Task: estimate the DFT (PBEsol) result for Al2NbNi (P4/mmm) (remark: without LO-TO splitting).
Answer: highest-frequency Γ mode without LO–TO splitting 399 cm^-1

Q: What does MACE-MPA-0 (machine-learned potential) give for AuScCa2O6 (Fm-3m) (remark: without LO-TO splitting)?
A: The highest-frequency Γ mode without LO–TO splitting is 762 cm^-1.

Q: What does r2SCAN meta-GGA give for Ni2PdVGe2 (P4mm) (P = 10 GPa) (remark: without LO-TO splitting)?
A: The highest-frequency Γ mode without LO–TO splitting is 322 cm^-1.

Task: estimate the SevenNet-0 (machine-learned potential) result for GeSi6C (R3m) (P = 10 GPa) (remark: without LO-TO splitting).
Answer: highest-frequency Γ mode without LO–TO splitting 691 cm^-1

Q: What does Stillinger-Weber (force field) give for Zn2HgCd3Se6 (P3m1) (remark: without LO-TO splitting)?
A: The highest-frequency Γ mode without LO–TO splitting is 314 cm^-1.

Task: estimate the DFT (PBEsol) result for Zn2HgCdMg2Te6 (P2) ((001)-plane biaxial strain: -2.4%) (remark: without LO-TO splitting).
Answer: highest-frequency Γ mode without LO–TO splitting 285 cm^-1

Task: estimate the DFT (PBEsol) result for NbBiBa2O6 (C2/m) (remark: without LO-TO splitting).
Answer: highest-frequency Γ mode without LO–TO splitting 738 cm^-1

Q: What does r2SCAN meta-GGA give for B2NP (P-4m2) ((001)-plane biaxial strain: +2%) (remark: without LO-TO splitting)?
A: The highest-frequency Γ mode without LO–TO splitting is 904 cm^-1.

Task: estimate the HSE06+D3(BJ) result for ordered GaSe0.5S0.5 (P3m1) (+1% uniaxial deformation along [1-100]) (remark: without LO-TO splitting).
Answer: highest-frequency Γ mode without LO–TO splitting 351 cm^-1
Experimentally, unstrained GaSe0.5S0.5 (alloy, layered hexagonal, P63/mmc) has a highest zone-centre phonon of 340 cm⁻¹ (Raman spectroscopy).

Task: estimate the DFT (PBEsol) result for beta-Ti4Bi2O11 ((001)-plane biaxial strain: -1%) (remark: without LO-TO splitting).
Answer: highest-frequency Γ mode without LO–TO splitting 886 cm^-1

Task: estimate the HSE06 hybrid DFT result for MgZn3S2Te2 (C2) (-0.8% uniaxial strain along [100]) (remark: without LO-TO splitting).
Answer: highest-frequency Γ mode without LO–TO splitting 345 cm^-1

Q: What does HSE12 give for Ni7Co (Fm-3m) (remark: doubtful; without LO-TO splitting)?
A: The highest-frequency Γ mode without LO–TO splitting is 313 cm^-1.

Q: What does HSE06 hybrid DFT give for AlIn3N3As (Pmm2) (remark: without LO-TO splitting)?
A: The highest-frequency Γ mode without LO–TO splitting is 567 cm^-1.

Task: estimate the DFT (PBEsol) result for ordered K0.5Cs0.5LiS (P4mm) (remark: without LO-TO splitting).
Answer: highest-frequency Γ mode without LO–TO splitting 401 cm^-1

Task: estimate the DFT (PBEsol) result for NbGe2 (Fddd) (remark: without LO-TO splitting).
Answer: highest-frequency Γ mode without LO–TO splitting 279 cm^-1

Task: estimate the SevenNet-0 (machine-learned potential) result for PbBaCl4 (P4/mmm) (remark: without LO-TO splitting).
Answer: highest-frequency Γ mode without LO–TO splitting 177 cm^-1

Q: What does r2SCAN meta-GGA give for WB4 (P6_3/mmc) (remark: without LO-TO splitting)?
A: The highest-frequency Γ mode without LO–TO splitting is 961 cm^-1.

Task: estimate the HSE06 hybrid DFT result for GaFeGe (F-43m) (remark: without LO-TO splitting).
Answer: highest-frequency Γ mode without LO–TO splitting 224 cm^-1

Task: estimate the DFT (PBEsol) result for V2LaSi2C (P4/mmm) (remark: without LO-TO splitting).
Answer: highest-frequency Γ mode without LO–TO splitting 621 cm^-1

Task: estimate the r2SCAN meta-GGA result for InAl2BN4 (P-42m) (at 10 GPa) (remark: without LO-TO splitting).
Answer: highest-frequency Γ mode without LO–TO splitting 795 cm^-1

Task: estimate the MACE-MPA-0 (machine-learned potential) result for SnAg2MgTe4 (I-4) (-1.2% uniaxial deformation along [100]) (remark: without LO-TO splitting).
Answer: highest-frequency Γ mode without LO–TO splitting 217 cm^-1

Q: What does DFT (PBEsol) give for KRb3Pt2H4 (P-4m2) (remark: without LO-TO splitting)?
A: The highest-frequency Γ mode without LO–TO splitting is 2003 cm^-1.

Task: estimate the DFT (PBEsol) result for ordered ZnSn0.5Si0.5N2 (I-4) (remark: without LO-TO splitting).
Answer: highest-frequency Γ mode without LO–TO splitting 777 cm^-1

Q: What does r2SCAN meta-GGA give for γ′-Co4N (+3% biaxial strain in (111), no Poisson relaxation) (remark: without LO-TO splitting)?
A: The highest-frequency Γ mode without LO–TO splitting is 589 cm^-1.